According to r²SCAN+D3(BJ), C24H12 (P21/c) (at 3 GPa) has a cell length a of 9.541 angstrom, a lattice parameter b of 4.452 angstrom, a c-axis lattice parameter of 14.80 angstrom, a crystal density of 1.686 g/cc, a mean nearest-neighbor separation of 1.191 angstrom and a shortest bond length from C to its first coordination sphere of 1.076 angstrom. Measurements on C24H12 (P21/c) find a = 10.049, c = 16.094 Å (on the paper's own axes). According to GGA-PBEsol, In4Al8Fe9 (P1) (+2.25% biaxial strain in the (100) plane) has a cell length a of 6.243 angstrom, a lattice parameter b of 6.634 angstrom, a c-axis lattice parameter of 8.115 angstrom, a crystal density of 6.333 g/cc, a mean nearest-neighbor separation of 2.483 angstrom and a shortest bond length from In to its first coordination sphere of 2.556 angstrom. At the r2SCAN meta-GGA level, SnGeSi4N8 (Pm) (+0.5% uniaxial strain along [100]) shows a cell length a of 7.862 angstrom, a lattice parameter b of 3.013 angstrom, a c-axis lattice parameter of 7.907 angstrom, a crystal density of 4.233 g/cc, a mean nearest-neighbor separation of 1.759 angstrom and a shortest bond length from Sn to its first coordination sphere of 1.940 angstrom. At the GGA-PBEsol level, Pd6NiBi (P4/mmm) (+2% uniaxial strain along [001]) shows a cell length a of 3.942 angstrom, a c-axis lattice parameter of 7.855 angstrom, a crystal density of 12.33 g/cc, a mean nearest-neighbor separation of 2.709 angstrom, a shortest bond length from Pd to its first coordination sphere of 2.683 angstrom and a longest Pd bond length in the first coordination shell of 2.885 angstrom. According to GGA-PBEsol, MoLa2O6 (I-42m) has a cell length a of 4.251 angstrom, a c-axis lattice parameter of 16.14 angstrom, a crystal density of 5.350 g/cc and a mean nearest-neighbor separation of 2.052 angstrom. In experiments on MoLa2O6 (I-42m), a = 4.089, c = 15.99 Å (diffraction). At the GGA-PBEsol level, NbBi2LiO6 (R3) (R3 order with 67% unlike pairs) (remark: doubtful: a label or description may not fit the structure that was computed) shows a cell length a of 5.719 angstrom, a c-axis lattice parameter of 14.38 angstrom, a crystal density of 7.509 g/cc and a mean nearest-neighbor separation of 2.073 angstrom. At the r2SCAN meta-GGA level, Y8C2BiSb3 (Amm2) shows a cell length a of 6.786 angstrom, a lattice parameter b of 6.787 angstrom, a c-axis lattice parameter of 15.78 angstrom, a crystal density of 5.983 g/cc and a mean nearest-neighbor separation of 2.640 angstrom. At the r2SCAN meta-GGA level, TiNbMo2O6 (R3) (at 5 GPa) shows a cell length a of 4.924 angstrom, a c-axis lattice parameter of 15.48 angstrom, a crystal density of 6.571 g/cc, a mean nearest-neighbor separation of 2.014 angstrom, a shortest bond length from Ti to its first coordination sphere of 1.947 angstrom and a longest Ti bond length in the first coordination shell of 2.074 angstrom. According to r2SCAN meta-GGA, Cu2As2O7 (C2/m) (+1.6% uniaxial strain along [001]) has a cell length a of 7.167 angstrom, a lattice parameter b of 8.221 angstrom, a c-axis lattice parameter of 4.986 angstrom, a crystal density of 4.729 g/cc, a mean nearest-neighbor separation of 1.729 angstrom and a shortest bond length from Cu to its first coordination sphere of 1.916 angstrom. In the lab, unstrained Cu2As2O7 (monoclinic) shows a density of 4.67 g/cm³. According to r2SCAN meta-GGA, Mo2Cr4V (R-3m) has a cell length a of 4.172 angstrom, a c-axis lattice parameter of 17.89 angstrom, a crystal density of 8.327 g/cc and a mean nearest-neighbor separation of 2.525 angstrom. According to r2SCAN meta-GGA, NbTaAs2 (Imm2) (+1.2% biaxial strain in the (001) plane) has a cell length a of 3.483 angstrom, a lattice parameter b of 3.499 angstrom, a c-axis lattice parameter of 11.62 angstrom, a crystal density of 9.937 g/cc, a mean nearest-neighbor separation of 2.623 angstrom and a shortest bond length from As to its first coordination sphere of 2.621 angstrom. According to HSE06+D3, CBr3F3Ge (C2/m) (at 3 GPa) has a cell length a of 11.74 angstrom, a lattice parameter b of 8.806 angstrom, a c-axis lattice parameter of 6.356 angstrom, a crystal density of 3.856 g/cc, a mean nearest-neighbor separation of 1.763 angstrom and a shortest bond length from C to its first coordination sphere of 1.337 angstrom. At the HSE06 hybrid DFT level, HgCd2MgTe4 (P3m1) (P3m1 order with 40% unlike pairs) shows a cell length a of 4.623 angstrom, a c-axis lattice parameter of 15.11 angstrom, a crystal density of 5.700 g/cc and a mean nearest-neighbor separation of 2.825 angstrom. At the r2SCAN meta-GGA level, Ag3CuRu2 (Amm2) (+1.5% biaxial strain in the (001) plane) shows a cell length a of 4.740 angstrom, a lattice parameter b of 2.761 angstrom, a c-axis lattice parameter of 14.46 angstrom, a crystal density of 10.35 g/cc, a mean nearest-neighbor separation of 2.708 angstrom and a shortest bond length from Ru to its first coordination sphere of 2.653 angstrom. According to r²SCAN+D3(BJ), 1T-PtS2 has a cell length a of 3.552 angstrom, a c-axis lattice parameter of 5.079 angstrom, a crystal density of 7.756 g/cc and a mean nearest-neighbor separation of 2.387 angstrom. Experiment gives it a = 3.543, c = 5.039 Å (diffraction) and a density of 7.66 g/cm³ (298 K). At the HSE06 hybrid DFT level, AlGa3In4As8 (P-4m2) (+1.5% uniaxial strain along [110]) shows a cell length a of 4.179 angstrom, a c-axis lattice parameter of 23.53 angstrom, a crystal density of 5.234 g/cc, a mean nearest-neighbor separation of 2.524 angstrom, a shortest bond length from In to its first coordination sphere of 2.622 angstrom and a longest In bond length in the first coordination shell of 2.625 angstrom. According to GGA-PBEsol, BiPd6Ca (Cmmm) has a cell length a of 5.736 angstrom, a lattice parameter b of 17.26 angstrom, a c-axis lattice parameter of 8.051 angstrom, a crystal density of 11.10 g/cc and a mean nearest-neighbor separation of 2.836 angstrom. According to HSE06 hybrid DFT, geikielite (TiMgO3) (R-3) (-4.5% uniaxial strain along [0001]) has a cell length a of 5.086 angstrom, a c-axis lattice parameter of 13.24 angstrom, a crystal density of 4.035 g/cc, a mean nearest-neighbor separation of 1.896 angstrom, a shortest bond length from Ti to its first coordination sphere of 1.863 angstrom and a longest Ti bond length in the first coordination shell of 2.067 angstrom. Experimentally, unstrained TiMgO3 (hexagonal, R-3) has a density of 3.85 g/cm³ (298 K). Experimentally, unstrained TiMgO3 (ilmenite, R-3) has a = 5.052, c = 13.893 Å (298 K). At the HSE06 hybrid DFT level, HfMnCu2S4 (I-42m) shows a cell length a of 7.871 angstrom, a lattice parameter b of 7.872 angstrom, a c-axis lattice parameter of 10.75 angstrom, a crystal density of 4.874 g/cc, a mean nearest-neighbor separation of 2.365 angstrom and a shortest bond length from Hf to its first coordination sphere of 2.405 angstrom. According to r2SCAN meta-GGA, Cu2PdSi (I4/mmm) has a cell length a of 3.579 angstrom, a c-axis lattice parameter of 7.830 angstrom, a crystal density of 8.662 g/cc, a mean nearest-neighbor separation of 2.531 angstrom and a shortest Pd nearest-neighbor distance of 2.531 angstrom. According to r2SCAN meta-GGA, CuGeO3 (P21/c) (+3% biaxial strain in the (001) plane) has a cell length a of 5.020 angstrom, a lattice parameter b of 6.935 angstrom, a c-axis lattice parameter of 6.151 angstrom, a crystal density of 5.728 g/cc, a mean nearest-neighbor separation of 1.840 angstrom and a shortest bond length from O to its first coordination sphere of 1.792 angstrom. In the lab, unstrained CuGeO3 (Pmma) shows a density of 5.11 g/cm³. At the r²SCAN+rVV10 level, SnSi4C3Ge2 (Imm2) (+0.5% biaxial strain in the (100) plane) shows a cell length a of 3.110 angstrom, a lattice parameter b of 3.242 angstrom, a c-axis lattice parameter of 31.95 angstrom, a crystal density of 4.251 g/cc, a mean nearest-neighbor separation of 2.028 angstrom and a shortest bond length from Si to its first coordination sphere of 1.803 angstrom. According to r²SCAN+D3(BJ), 6R-TaS2 (R3m) has a cell length a of 3.342 angstrom, a c-axis lattice parameter of 35.72 angstrom, a crystal density of 7.070 g/cc, a mean nearest-neighbor separation of 2.464 angstrom, a shortest bond length from Ta to its first coordination sphere of 2.459 angstrom and a longest Ta bond length in the first coordination shell of 2.472 angstrom. When it is measured, a = 3.335, c = 35.85 Å (6R). When TaS2 (hexagonal) is measured, the density is 6.86 g/cm³ (298 K). According to r2SCAN meta-GGA, Ti4Zr2GeAs2 (Amm2) has a cell length a of 3.694 angstrom, a lattice parameter b of 12.30 angstrom, a c-axis lattice parameter of 7.029 angstrom, a crystal density of 6.201 g/cc, a mean nearest-neighbor separation of 2.650 angstrom and a shortest bond length from Ge to its first coordination sphere of 2.508 angstrom.